PBE+D3(BJ) gives ordered Rb$_{0.6}$Na$_{0.4}$Br [I4/mmm, No. 139] (at 2 GPa) (remark: doubtful: the cell isn't fully relaxed) an atomic volume of 32.4 Å³ per atom.
PBE predicts that the titanium nitride TiN [P6$_{3}$/mmc, No. 194] has an atomic volume of 9.6 Å³ per atom. Experimentally, TiN (Fm-3m) has a volume of 9.49 Å³/atom (diffraction).
PBE+D3(BJ) gives Hf$_{2}$SSe$_{2}$Te [P3m1, No. 156] an atomic volume of 24.6 Å³ per atom.
r2SCAN predicts that MgZnSSe [P3m1, No. 156] ((0001) biaxial strain, ε = +2%) has an atomic volume of 23.3 Å³ per atom.
r2SCAN predicts that epsilon-Fe2N-type W$_{2}$C ((10$\bar{1}$0) biaxial strain, ε = -1.2%) has an atomic volume of 12.4 Å³ per atom.
MACE-MPA-0 (machine-learned potential) predicts that FePtB [Fmmm] has an atomic volume of 10.8 Å³ per atom.
r2SCAN gives SnSi7 [P-43m] an atomic volume of 21.7 Å³ per atom.
rVV10 gives Ge2SSe [Amm2] (at 1 GPa) an atomic volume of 22.3 Å³ per atom.
PBE predicts that FeNiP [Pm] has an atomic volume of 11.1 Å³ per atom.
PBE gives Ti$_{4}$C$_{3}$N [R$\bar{3}$m, No. 166] ((0001) biaxial strain, ε = -3%) an atomic volume of 9.6 Å³ per atom.
LDA gives Au$_{4}$O$_{3}$S$_{3}$ [C2, No. 5] ((001) biaxial strain, ε = +1%) an atomic volume of 16.4 Å³ per atom.
r2SCAN gives sulvanite Cu$_{3}$NbS$_{4}$ [P$\bar{4}$3m, No. 215] an atomic volume of 20.6 Å³ per atom. Experimentally, it has a volume of 20.80 Å³/atom (294 K, diffraction).